Simulation summary

CaCo2Si2 (I4/mmm) by r2SCAN meta-GGA => cell volume per atom 14.8 Å3/atom
TaVO5 (Pnma) by r2SCAN meta-GGA => G 35 GPa, Young's modulus 86 GPa
Sr4PbTaN3 (P21) by r2SCAN meta-GGA => cell volume per atom 27.2 Å3/atom
BeGa2O4 (Fd-3m) by r2SCAN meta-GGA => mass per unit volume 5.59 g/cc, cohesive energy 5.18 eV atom⁻¹
Ac3AsS3(31-42) surface (R3c) by r2SCAN meta-GGA => surface energy 0.80 J/m^2
Ag8MnIn7Te12Se3I (P1) by r²SCAN+rVV10 => formation energy with respect to competing phases 28 meV/atom
Ta4MoFe (P4/mmm) by r2SCAN meta-GGA => maximum local moment m_max 1.64 μB, magnetization 0.00 T, modulus of the electron spin polarization P(E_F) 0.00 %, E(lowest non-FM order) − E(FM) -8 meV per magnetic atom
KHgAs (P63/mmc) by r²SCAN+rVV10 => mass per unit volume 6.01 g/cc, formation energy with respect to competing phases -40 meV/atom, cohesive energy 2.02 eV atom⁻¹, Fermi-level density of states 0.03 per eV per atom
KZr4Ni2P3Te2 (R-3m) by r2SCAN meta-GGA => bulk modulus K 95 GPa
TlGa2(BO3)3 (P-62c) by r²SCAN+rVV10, averaged at 300 K => average hole effective mass 3.87 mₑ
pyrochlore Cd2Sb2O7 by HSE06 hybrid DFT => theoretical bandgap 2.25 eV
AcNbO4 (I41/a) by r2SCAN meta-GGA => net magnetic moment μ 0.00 μB/atom
hexagonal-diamond Ge (P63/mmc), (10-12) surface by r2SCAN meta-GGA => surface energy 1.16 J/m^2 [experimental value: Ge (Fd-3m): surface energy 1.06 J/m² ({111} implied)]
BeAl2O4 (P-3m1) by HSE06 hybrid DFT => theoretical E_g^dir 8.36 eV [experimental value: BeAl2O4 (chrysoberyl, Pnma): band gap 9.0 eV (single crystal)]
B37N35 (P1) by r2SCAN meta-GGA => cell volume per atom 9.4 Å3/atom
Nb2BC (Cmcm), (010) surface by r2SCAN meta-GGA => E_ad (intact H2O, r2SCAN) -0.99 eV
HfPd2Zn (I4/mmm) by r2SCAN meta-GGA => mass per unit volume 12.03 g/cc, cohesive energy 4.71 eV atom⁻¹, Fermi-level density of states 0.272 per eV per atom
CuZnAlS3 (C2221) by r2SCAN meta-GGA => heat of formation -0.93 eV atom⁻¹
KYTe2 (R-3m), start: r²SCAN by GW (G₀W₀@r²SCAN) => theoretical bandgap 2.64 eV
FeCoB(211) surface (Ima2) by r2SCAN meta-GGA => surface energy 2.71 J/m^2
InGaS3 (Cmc21) by HSE06 hybrid DFT => theoretical bandgap 2.77 eV [experimental value: InGaS3 (P61): band gap 2.73 eV (imaging spectroscopic ellipsometry)]
TiVO4(OH) (P21/c) by r²SCAN+U => cell volume per atom 11.8 Å3/atom
BaSe2 (Pa-3), (100) surface by r²SCAN+rVV10 => ionization energy 4.71 eV
SnTe(101) surface (Pnma) by r2SCAN meta-GGA => surface energy 0.14 J/m^2
Ba2As7I (P213) by r2SCAN meta-GGA => cell volume per atom 30.8 Å3/atom
KSr7Ir4Ta4O24 (P-1), neutral O vacancy by r2SCAN meta-GGA => vacancy-induced change in total magnetic moment 1.11 μB
Co3NiSi4 (R3) by r2SCAN meta-GGA => heat of formation -0.47 eV atom⁻¹
Sr6CaZr(BO3)6(3-2-12) surface (R-3) by r²SCAN+rVV10 (remark: about 1.9 eV less on a face of like energy) => electron affinity (semilocal DFT) 1.42 eV, IE (semilocal DFT) 6.30 eV
BeGeTeO6 (P42nm) by r²SCAN+rVV10 => m_e* 0.37 mₑ
L12 LaSn3 (Pm-3m), (110) surface by PET-MAD => MLIP molecular adsorption energy of NH3 (MLIP-relaxed structures) -0.78 eV
Al7CrO12 (R-3) by r2SCAN meta-GGA => heat of formation -3.19 eV atom⁻¹
Ag8Mo3O12(AsO4) (P-4m2) by r2SCAN meta-GGA => mass per unit volume 6.31 g/cc, formation energy with respect to competing phases 23 meV/atom, cohesive energy 4.31 eV atom⁻¹, Fermi-level density of states 0.31 per eV per atom